{"formula": "Zr2S", "sg": "P-3m1", "xc": "vdW-DF-cx", "formation energy [eV per atom]": -1.28}
{"formula": "rhombohedral Be1 Hg3 S3 Te1", "sg": "R3m, #160", "case": "-1.6% uniaxial strain along [1-100]", "xc": "HSE06", "mean transverse strain [%]": 0.520}
{"formula": "tetragonal Au1 Pd1 Zr2", "sg": "P4/mmm, #123", "xc": "EAM (force field)", "remark": "without LO-TO splitting", "highest zone-center phonon [cm⁻¹]": 185}
{"formula": "trigonal Hf1 Nb1 O6 Sc1", "sg": "P-31c, #163", "xc": "r2SCAN", "remark": "without LO-TO splitting", "highest zone-center phonon [cm⁻¹]": 731}
{"formula": "tetragonal B2 N1 P1", "sg": "P-4m2, #115", "xc": "r2SCAN", "lowest optical phonon at the zone centre (negative if imaginary) [cm⁻¹]": 269.8}
{"formula": "rhombohedral Cd1 Se1", "sg": "R3m, #160", "xc": "PBEsol", "volume [Å³ per atom]": 28.1, "measured": "Cd1 Se1 (P63mc): volume 28.05 Å³/atom (diffraction)"}
{"formula": "Mn", "sg": "Pm-3n", "xc": "HSE06", "theoretical band gap [eV]": 0.00, "measured": "Mn (β, P4132): band gap 0 eV (metallic, no gap)"}
{"formula": "tetragonal Cu1 K1 Na4 O2 Se1", "sg": "P4/mmm, #123", "case": "+1.5% uniaxial strain along [001]", "xc": "LDA", "energy relative to the unstrained cell [meV/atom]": 1.290, "uniaxial stress, positive in tension [GPa]": 1.409}
{"formula": "tetragonal Mg1 N4 Sn1 Y2", "sg": "I-42m, #121", "xc": "HSE12s", "electron effective mass [electron masses]": 0.28}
{"formula": "monoclinic ordered Zn0.25Cd0.75S0.5Se0.5", "sg": "Cm, #8", "xc": "vdW-DF2", "volume [Å³ per atom]": 28.4}
{"formula": "orthorhombic C1 Co2", "sg": "Pnnm, #58", "case": "-1.5% biaxial strain in the (001) plane", "xc": "LAK", "density of states within about 0.2 eV of the Fermi level [states/eV per atom]": 0.914, "energy relative to the unstrained cell [meV/atom]": 5.472, "mean in-plane stress, positive in tension [GPa]": -6.823}
{"formula": "orthorhombic SiSe2", "case": "at 1 GPa", "xc": "r2SCAN0", "theoretical smallest direct gap [eV]": 3.746}
{"formula": "monoclinic Mo1 Nb2 O8", "sg": "Cm, #8", "xc": "PBEsol", "electron effective mass [electron masses]": 1.06}
{"formula": "tetragonal Mo1 Ni4 Re1 Ti6", "sg": "I4/mmm, #139", "xc": "r2SCAN", "density of states within about 0.4 eV of the Fermi level [states/eV per atom]": 0.973, "highest zone-centre vibration of the computed cell [cm⁻¹]": 308.0}
{"formula": "triclinic ordered AlP0.4Sb0.4As0.2", "sg": "P1, #1", "xc": "PBEsol", "bulk modulus [GPa]": 69}
{"formula": "beta-WP2", "case": "+2% biaxial strain in the (001) plane", "xc": "HSE06", "theoretical band gap [eV]": 0.00, "measured": "unstrained WP2 (Cmc21): band gap 0 eV (a metal, no gap)"}